Computed values

| crystal | symmetry | system | method | remark | result | lab value |
|---|---|---|---|---|---|---|
| ordered TiSi0.5Ge0.5 | Pmmm | uniaxial strain ε = +0.8% along [100] | GGA-PBEsol | - | maximum first-shell bond length around titanium 2.866 Å; average lateral strain -0.371 % | - |
| calcium aluminum bismuth oxide Ca2AlBiO6 | Fm-3m | 6 GPa | GGA-PBE | - | electron effective mass 0.24 m₀ | - |
| ordered Ga0.5Al0.5As | P3m1 | - | PET-OMAD-S (machine-learned potential) | - | ΔE_f -0.36 eV atom⁻¹ | - |
| zirconium tin selenide ZrSnSe4 | - | two-dimensional (2D) nanosheet | GGA-PBE | - | electron work function 5.91 eV | - |
| strontium hafnium tin oxide Sr2HfSnO6 | P4/mmm | - | GGA-PBEsol | - | theoretical band-gap energy 2.75 eV | - |
| ordered Al0.75Ga0.25Sb0.5As0.5 | Pmm2 | - | HSE | - | theoretical lowest direct bandgap 1.280 eV | - |
| cobalt nickel silicide CoNi3Si8 | Cmmm | uniaxial strain ε = +3% along [010] | GGA-PBE | - | density of states within about 0.4 eV of the Fermi energy 0.207 states/eV per atom | - |
| molybdenum tetraboride (MoB4) | Immm | - | AM05 | doubtful: it includes the strain energy of another functional's geometry | ΔE_f -0.22 eV atom⁻¹ | - |
| In6P5As | C222 | (001) biaxial strain, ε_∥ = +2.4%, ε_⊥ = 0 | r²SCAN | - | theoretical lowest direct bandgap 0.520 eV | - |
| stannite copper cadmium germanium selenide | I-42m | (001) biaxial strain, ε_∥ = -3.6%, ε_⊥ = 0 | GGA-PBEsol | doubtful | ⟨σ_∥⟩ (tension positive) -6.194 GPa | - |
| NaCl-type barium sulfide | - | uniaxial strain ε = -1% along [110] | AM05 | - | volume 32.3 Å³ per atom | unstrained BaS (Fm-3m): volume 32.58 Å³/atom (diffraction) |
| ordered Si0.125Ge0.875 | Amm2 | uniaxial strain ε = +2% along [010] | DFT-LDA | - | total energy per atom referenced to zero strain 3.388 meV per atom; axial stress under uniaxial loading (tensile positive) 2.236 GPa | - |
| GeCr2O4 | I2_12_12_1 | - | PBE+U | - | lattice constant a 5.832 Å; b 10.06 Å; lattice constant c 11.77 Å | - |
| Ni | Fm-3m | - | GGA-PBEsol | - | volume 10.4 Å³ per atom | volume 10.94 Å³/atom (diffraction) |
| zinc-blende BeS | F-43m | -2% uniaxial strain along [001] | PET-OMAD-S (machine-learned potential) | - | volume 14.1 Å³ per atom | - |
| ordered Hf0.5Zr0.5O2 | I4_1/a | - | PET-OMAD-S (machine-learned potential) | - | ΔE (vs. Pban phase) -0.090 meV per atom | - |
| PtCuAl2 intermetallic | P-3m1 | - | GGA-PBEsol | - | volume 15.9 Å³ per atom | - |
| gallium aluminum antimonide GaAl2Sb3 | Cc | - | PET-MAD-S 1.6 (machine-learned potential) | - | ΔE_f -0.25 eV atom⁻¹ | - |
| FePdNi intermetallic | Imm2 | uniaxial strain ε = -3% along [010] | EAM (force field) | - | volume 12.6 Å³ per atom | - |
| marcasite-type RuSb2 | Pnnm | +1.5% biaxial strain in the (100) plane | r²SCAN | - | lowest optical phonon frequency at Γ (imaginary shown as negative) 93.85 1/cm | - |
| LaIr3 | R-3m | at 4 GPa | PET-OMat-S (machine-learned potential) | - | volume 18.4 Å³ per atom | - |
| MnAgAl4 intermetallic | I4/mmm | - | GGA-PBE | - | crystallographic density D_x 4.251 g cm⁻³; mean nearest-neighbor separation 2.585 Å; lattice constant a 6.158 Å; lattice constant c 5.577 Å; average distance from the Ag site to its 10 nearest neighbors 2.626 Å | - |
| SrPbSnTiO6 | I-4 | - | DFT-LDA | doubtful | average distance from the Sn site to its 6 nearest neighbors 2.043 Å | - |
| InGaN2 | P3m1 | +1% biaxial strain in the (0001) plane | GFN1-xTB (tight binding) | - | volume 15.2 Å³ per atom | - |